As measured, TbNi2B2C (I4/mmm) has a = 3.548, c = 10.448 Å (diffraction). When TbNi2B2C (I4/mmm) is calculated with DFT (PBEsol), the a-axis length is 3.489 Å, the c lattice constant is 10.33 Å, the density ρ is 8.185 g/cm3, the mean NN distance is 1.843 Å and the closest atom–atom distance is 1.493 Å.

When tetragonal Ta5Mo4 (I4/mmm, No. 139) is calculated with PET-OMat-S (machine-learned potential), the formation energy is -0.15 eV per atom.